Computed values

1. alpha′-Ag3In (space group Pm-3m), at 7.5 GPa: r2SCAN+D3(BJ) volume 16.9 Å³/atom [observed: Ag3In (Pm-3m) at ambient pressure: volume = 17.79 Å³/atom (diffraction)]
2. monoclinic InScSi2O7 (space group C2, no. 5): LDA volume 11.5 Å³/atom
3. B11 AuTi: r²SCAN volume 16.9 Å³/atom [observed: AuTi (Pm-3m): volume = 17.23 Å³/atom (diffraction)]
4. trigonal ZrHf2C2N (space group P-3m1, no. 164): PET-OMAD-S (machine-learned potential) volume 12.1 Å³/atom
5. rock-salt ZrC (space group Fm-3m), at 16 GPa: GGA-PBEsol volume 12.0 Å³/atom [observed: ZrC (Fm-3m) at ambient pressure: volume = 12.98 Å³/atom (298 K, diffraction)]
6. IrO2 (space group P42/mnm), +1.2% biaxial strain in the (001) plane: BLYP volume 11.6 Å³/atom [observed: unstrained IrO2 (P42/mnm): volume = 10.68 Å³/atom (diffraction)]
7. cuprite (Cu2O), +0.5% biaxial strain parallel to (001): PET-OMat-S (machine-learned potential) volume 13.1 Å³/atom [observed: unstrained Cu2O (Pn-3m): volume = 12.97 Å³/atom (diffraction)]
8. hexagonal diamond Si (space group P63/mmc, no. 194): SCC-DFTB (tight binding) volume 20.4 Å³/atom [observed: Si (Fd-3m): volume = 20.02 Å³/atom (diffraction)]
9. tetragonal TiPbO3, +2.4% biaxial strain parallel to (001): PW91+SOC (remark: doubtful: it relaxed to a cell whose proportions differ from the given one's by over 8%) volume 13.8 Å³/atom [observed: unstrained TiPbO3 (P4mm): volume = 12.62 Å³/atom (298 K, diffraction)]
10. trigonal Na2Rb (space group P-3m1, no. 164): MACE-MPA-0 (machine-learned potential) volume 53.0 Å³/atom
11. zinc blende BP (space group F-43m, no. 216): PBE+D3(BJ) volume 11.4 Å³/atom [observed: volume = 11.68 Å³/atom (diffraction)]
12. trigonal RhAl (space group P3m1, no. 156): GGA-PBE volume 14.7 Å³/atom
13. AlB2-type TiB2 (space group P6/mmm, no. 191): GGA-PBE volume 8.6 Å³/atom [observed: volume = 8.59 Å³/atom (diffraction)]
14. ZrCu2In (space group Fm-3m): GGA-PBEsol volume 16.0 Å³/atom [observed: volume = 16.15 Å³/atom (diffraction)]
15. shandite-type Sn2Ni3S2: r²SCAN volume 16.3 Å³/atom [observed: volume = 16.25 Å³/atom (diffraction)]
16. hexagonal InCuSn2 (space group P-6m2, no. 187): GGA-PBEsol volume 22.8 Å³/atom
17. rock salt NaF (space group Fm-3m, no. 225), -2% [110] uniaxial strain: r2SCAN+D4 volume 11.8 Å³/atom [observed: unstrained NaF (Fm-3m): volume = 12.44 Å³/atom (303 K, diffraction)]
18. half-Heusler ZnLiAs (space group F-43m, no. 216), at a pressure of 4 GPa: PBEsol+D3 volume 15.7 Å³/atom
19. rock salt CaS, -0.8% biaxial strain parallel to (111): PET-OMat-S (machine-learned potential) volume 23.1 Å³/atom [observed: unstrained CaS (Fm-3m): volume = 23.03 Å³/atom (diffraction)]
20. hexagonal close-packed Re, at a pressure of 7.5 GPa: GGA-PBEsol volume 14.3 Å³/atom [observed: Re (P63/mmc) at ambient pressure: volume = 14.71 Å³/atom (diffraction)]
21. ScInN2 (space group P4/mmm): GGA-PBEsol volume 11.9 Å³/atom
22. tetragonal W2TaTi (space group P4mm, no. 99): optB88-vdW volume 16.6 Å³/atom
23. tetragonal Cd2MgTe3 (space group I-4m2, no. 119): PET-OMAD-S (machine-learned potential) volume 33.9 Å³/atom
24. beta-HgS (space group F-43m): GGA-PBE volume 26.8 Å³/atom [observed: volume = 25.05 Å³/atom (diffraction)]